Within DFT-r2SCAN, ZrFe4Al8 [I4/mmm] is found to have a cell volume per atom of 14 Å³ per atom.

Within r²SCAN+rVV10, Br₃HMn₄Te₂ [P3m1, #156] is found to have a cell volume per atom of 25 Å³ per atom.

Within DFT-r2SCAN, BeP₂S₆ [Fdd2, #43] is found to have a cell volume per atom of 21 Å³ per atom.

Within DFT-r2SCAN, B₆O₁₈SnSr₇ [R3̄, #148] is found to have a cell volume per atom of 13 Å³ per atom.

Within DFT-r2SCAN, ScPd2Ga [Fm-3m] is found to have a cell volume per atom of 16 Å³ per atom. In experiments on it, the volume is 15.97 Å³/atom (diffraction).

CrCuFePtW₄ [Pbcm, #57] was studied in DFT-r2SCAN, where its cell volume per atom equals 15 Å³ per atom.

MnFe11B24 [Pm] was studied in DFT-r2SCAN, where its cell volume per atom equals 7 Å³ per atom.

ZnTiN2 [Pmc21] (no spin) was studied in DFT-r2SCAN, where its cell volume per atom equals 12 Å³ per atom.

Within DFT-r2SCAN, CoHfV₂ [Pmn2₁, #31] is found to have a cell volume per atom of 15 Å³ per atom.

SnV₂ [I4/mmm, #139] was studied in DFT-r2SCAN, where its cell volume per atom equals 16 Å³ per atom.

FeVSiO5 [P4122] was studied in r²SCAN+U, where its cell volume per atom equals 11 Å³ per atom.

Within DFT-r2SCAN, Ag₂BeO₄Si [I4̄, #82] is found to have a cell volume per atom of 11 Å³ per atom.